First-principles data

r2SCAN run on MgCdZn2O4 in I-4m2, no. 119, (001) plane strained biaxially by +3%, remaining dimensions unchanged finished: theoretical smallest direct gap = 2.258 eV
BEEF-vdW run on HfZr2Pd in P4/mmm, no. 123 finished: enthalpy of formation = -0.3 eV atom⁻¹
PBEsol run on InP in Cmc21 finished: cell volume per atom = 25 A^3/atom [expt.: InP (F-43m): volume = 25.41 Å³/atom (diffraction)]
PBEsol run on LiRbKSb in F-43m, no. 216 finished: cell volume per atom = 36 A^3/atom
HSEsol+SOC run on Bi2Te5 in C2/m finished: theoretical bandgap = 0.0 eV
MGGAC run on SrRuIrSe6 in P312, no. 149 finished: near-Fermi-level density of states (DOS, window half-width ≈ 0.2 eV) = 0.453 states/eV per atom
HSE06 run on Ta2CrRu in P4/mmm finished: near-Fermi-level density of states (DOS, window half-width ≈ 0.2 eV) = 0.197 states/eV per atom, average v_F = 5.715 10⁵ m/s, VRH shear modulus G = 128.4 GPa, E_VRH = 331.6 GPa, stiffness matrix element C11 = 515.7 GPa, stiffness matrix element C12 = 135.5 GPa
MACE-MPA-0 (machine-learned potential) run on Cs2Li4AsSb in Pmm2, no. 25 finished: incompressibility = 20 GPa
PBEsol run on BaPt3Ag2 in P6/mmm, no. 191 finished: cell volume per atom = 20 A^3/atom
HSE06 run on Ta2O5 (tantalum(V) oxide) in Cmmm, no. 65, initial space group Cmmm finished: theoretical bandgap = 3.7 eV [expt.: Ta2O5 (phase not stated): band gap = 3.9 eV]
AM05 run on Ca2Zn3S4Te in R3m (remark: doubtful: it includes the strain energy of another functional's geometry) finished: enthalpy of formation = -0.9 eV atom⁻¹
WC run on hexagonal diamond Si in P63/mmc, -3% biaxial strain in the (10-10) plane finished: theoretical bandgap = 0.0 eV [expt.: unstrained Si (4H, P63/mmc): optical gap = 1.2 eV (single crystal)]
LDA run on Zn3As2O8 in P-1, no. 2 finished: theoretical smallest direct gap = 2.303 eV
HSE06 run on BaNi3Li2 in P6/mmm finished: near-Fermi-level density of states (DOS, window half-width ≈ 0.2 eV) = 0.259 states/eV per atom, VRH shear modulus G = 24.26 GPa, E_VRH = 63.58 GPa, stiffness matrix element C11 = 96.54 GPa, stiffness matrix element C12 = 44.36 GPa, stiffness matrix element C13 = 28.76 GPa
r2SCAN run on NaBaSF in P4/nmm, no. 129, uniaxially strained by +3.6% along [001], zero transverse strain (remark: without LO-TO splitting) finished: highest-frequency Γ mode without LO–TO splitting = 313 cm⁻¹
optB88-vdW run on ordered Sn0.125Ge0.125Si0.75 in R3, no. 146 finished: near-Fermi-level density of states (DOS, window half-width ≈ 0.2 eV) = 0.159 states/eV per atom